First-principles data

Q: What does GFN1-xTB (tight binding) give for InGa5P5As [P3m1] (+2% uniaxial strain along [0001])?
A: The volume per atom is 23.3 Å³/atom.

Task: estimate the PBE result for Sm<sub>2</sub>Fe<sub>5</sub>Co<sub>12</sub>C [C2/m].
Answer: volume per atom 12.7 Å³/atom

Q: What does PBE+D3(BJ) give for WMoSe<sub>4</sub> [P-6m2] (+0.75% biaxial strain in the (0001) plane)?
A: The volume per atom is 20.0 Å³/atom.

Q: What does PET-MAD-S 1.6 (machine-learned potential) give for rhombohedral perovskite KNbO<sub>3</sub> (+1% uniaxial strain along [0001])?
A: The volume per atom is 13.2 Å³/atom.
Measurements on unstrained KNbO3 (P4mm) find a volume of 12.98 Å³/atom (diffraction).

Task: estimate the GFN1-xTB (tight binding) result for TiSSe [P-6m2] (P-6m2 order with 50% unlike pairs) (remark: doubtful: it relaxed to a cell whose proportions differ from the given one's by over 8%).
Answer: volume per atom 18.0 Å³/atom

Task: estimate the PBEsol result for ZrTiVN [P-6m2] (-1% biaxial strain in the (0001) plane).
Answer: volume per atom 13.8 Å³/atom

Task: estimate the LDA result for CdZn2S3 [P3m1] (+1.2% biaxial strain in the (0001) plane).
Answer: volume per atom 20.5 Å³/atom

Q: What does EAM (force field) give for Pd [Im-3m]?
A: The volume per atom is 14.7 Å³/atom.
Experimentally, Pd (Fm-3m) has a volume of 14.75 Å³/atom (diffraction).

Task: estimate the r²SCAN result for Ba4Ti3O10 [Cmce] (at 3 GPa).
Answer: volume per atom 13.6 Å³/atom

Q: What does PBEsol give for Sn<sub>2</sub>Si<sub>3</sub> [Cm]?
A: The volume per atom is 25.3 Å³/atom.

Task: estimate the vdW-DF-C09 result for TaNbW<sub>2</sub>Se<sub>8</sub> [P-6m2].
Answer: volume per atom 20.8 Å³/atom

Q: What does PBEsol give for Al2PAs [P3m1]?
A: The volume per atom is 21.6 Å³/atom.

Task: estimate the SevenNet-l3i5 (machine-learned potential) result for LiBiCr<sub>4</sub>O<sub>8</sub> [I-4m2] (remark: doubtful).
Answer: volume per atom 11.9 Å³/atom

Q: What does PET-OMat-S+D3(BJ) (machine-learned potential) give for WMo<sub>3</sub>S<sub>4</sub>Se<sub>4</sub> [P3m1] (-2.4% biaxial strain in the (0001) plane)?
A: The volume per atom is 18.0 Å³/atom.

Q: What does PBE+D3(BJ) give for VWSe<sub>4</sub> [P-6m2]?
A: The volume per atom is 19.5 Å³/atom.

Task: estimate the PET-OMat-S (machine-learned potential) result for Li4Sr [P63/mmc] (-1.2% uniaxial strain along [0001]).
Answer: volume per atom 27.1 Å³/atom

Q: What does PBE give for Cd2TiO4 [Pbam]?
A: The volume per atom is 12.3 Å³/atom.

Q: What does MACE-MPA-0 (machine-learned potential) give for CdZn2O3 [Cm]?
A: The volume per atom is 13.8 Å³/atom.

Q: What does PBE+D3(BJ) give for GaS [P-6m2]?
A: The volume per atom is 21.4 Å³/atom.
In experiments on GaS (P63/mmc), the volume is 21.57 Å³/atom (diffraction).

Q: What does r²SCAN give for AlZr2NbO8 [I-4]?
A: The volume per atom is 10.7 Å³/atom.

Task: estimate the PET-OMat-S+D3(BJ) (machine-learned potential) result for trigonal In<sub>2</sub>S<sub>3</sub> [P-3m1] (+2% biaxial strain in the (0001) plane).
Answer: volume per atom 22.8 Å³/atom
As measured, unstrained In2S3 (R-3c) has a volume of 21.83 Å³/atom (diffraction).

Q: What does PBE+U give for K<sub>2</sub>In<sub>2</sub>Cr<sub>2</sub>O<sub>7</sub> [P-3m1]?
A: The volume per atom is 24.8 Å³/atom.

Task: estimate the r²SCAN result for Sc3Al2InN6 [P1] (P1 order).
Answer: volume per atom 10.7 Å³/atom

Q: What does PBEsol give for rocksalt CrN [Fm-3m] (remark: not the ground state)?
A: The volume per atom is 8.3 Å³/atom.
In experiments on it, the volume is 8.92 Å³/atom (diffraction).